{"compound": "orthorhombic NiOs2Al3", "space_group": "Cmmm", "method": "r²SCAN", "V/N [Å^3/atom]": 13.0}
{"compound": "triclinic Ag8Hg16In7RuSe32", "space_group": "P1", "method": "r2SCAN+rVV10", "V/N [Å^3/atom]": 27.9}
{"compound": "monoclinic CrTa11N12", "space_group": "C2", "method": "r²SCAN", "V/N [Å^3/atom]": 10.6}
{"compound": "rhombohedral BiScTe3", "space_group": "R3m", "method": "r²SCAN", "V/N [Å^3/atom]": 33.4}
{"compound": "monoclinic BaMg11Al", "space_group": "C2/m", "method": "r²SCAN", "V/N [Å^3/atom]": 24.6}
{"compound": "orthorhombic rubidium calcium tribromide", "space_group": "Pnma", "method": "r2SCAN+rVV10", "V/N [Å^3/atom]": 32.7}
{"compound": "monoclinic LaCO", "space_group": "C2/m", "method": "HSE", "V/N [Å^3/atom]": 17.2}
{"compound": "Cd2Ge2AsP3", "space_group": "C2", "method": "r²SCAN", "V/N [Å^3/atom]": 23.1}
{"compound": "tetragonal Tb2Ni2Sn", "space_group": "P4/mbm", "method": "r²SCAN", "V/N [Å^3/atom]": 19.8}
{"compound": "olivine-type Mg2GeSe4", "method": "r²SCAN", "V/N [Å^3/atom]": 23.9}
{"compound": "ScSn3", "space_group": "Cmcm", "method": "r²SCAN", "V/N [Å^3/atom]": 24.7}
{"compound": "tetragonal RuCd3Zn4Sn8Sb16", "space_group": "I-4", "method": "r2SCAN+rVV10", "V/N [Å^3/atom]": 32.2}
{"compound": "monoclinic CsSm5Te8", "space_group": "C2/m", "method": "r2SCAN+rVV10", "V/N [Å^3/atom]": 38.7}
{"compound": "orthorhombic Y5InTe4", "space_group": "Immm", "method": "r2SCAN+rVV10", "V/N [Å^3/atom]": 29.2}
{"compound": "Pd15Sb", "space_group": "P4/mmm", "method": "r²SCAN", "V/N [Å^3/atom]": 15.2}
{"compound": "rhombohedral Co4AlGe3", "space_group": "R3", "method": "GGA-PBEsol", "V/N [Å^3/atom]": 11.8}
{"compound": "hexagonal Sc3InN2", "space_group": "P63/mmc", "method": "r²SCAN", "V/N [Å^3/atom]": 15.1}
{"compound": "triclinic BiO(CH4N2)(CH4PO3N2)(CH5PO3N2)2(OH)2", "space_group": "P1", "method": "HSE06+D3", "V/N [Å^3/atom]": 9.5}
{"compound": "tetragonal NdIr2Al2", "space_group": "P4/nmm", "method": "r²SCAN", "V/N [Å^3/atom]": 18.4}
{"compound": "tetragonal TaFe2B2", "space_group": "I4/mmm", "method": "r²SCAN", "V/N [Å^3/atom]": 10.0}
{"compound": "trigonal K3ScV2O8", "space_group": "P-3m1", "experiment": "volume = 15.36 Å³/atom (293 K, diffraction)", "method": "r²SCAN", "V/N [Å^3/atom]": 15.2}
{"compound": "Zn5In2S8", "space_group": "I-4m2", "method": "r²SCAN", "V/N [Å^3/atom]": 21.6}
{"compound": "hexagonal PrNi3Ge2", "space_group": "P6/mmm", "method": "r²SCAN", "V/N [Å^3/atom]": 15.5}
{"compound": "monoclinic Na2TaNiSe4", "space_group": "C2/c", "method": "r2SCAN+rVV10", "V/N [Å^3/atom]": 25.7}
{"compound": "Li16Mn7WTe8O48", "space_group": "P1", "method": "r2SCAN+U", "V/N [Å^3/atom]": 9.6}
{"compound": "BaCu2Te2", "space_group": "Pnma", "method": "r²SCAN", "V/N [Å^3/atom]": 25.9}
{"compound": "Fe2Co3Ge", "space_group": "Immm", "method": "r²SCAN", "V/N [Å^3/atom]": 11.6}
{"compound": "hexagonal Zr10Ir3Pt3", "space_group": "P-62m", "method": "r²SCAN", "V/N [Å^3/atom]": 19.6}
{"compound": "Pd6Si", "space_group": "C2/c", "system": "no spin", "method": "r²SCAN", "V/N [Å^3/atom]": 14.9}
{"compound": "orthorhombic In2AlP3", "space_group": "Imm2", "method": "r2SCAN+rVV10", "V/N [Å^3/atom]": 23.6}
{"compound": "monoclinic Ca4ZnFe3Si8O24", "space_group": "P2", "method": "r2SCAN+U", "V/N [Å^3/atom]": 11.3}
{"compound": "ZnAlSbS", "space_group": "R3m", "method": "r²SCAN", "V/N [Å^3/atom]": 24.7}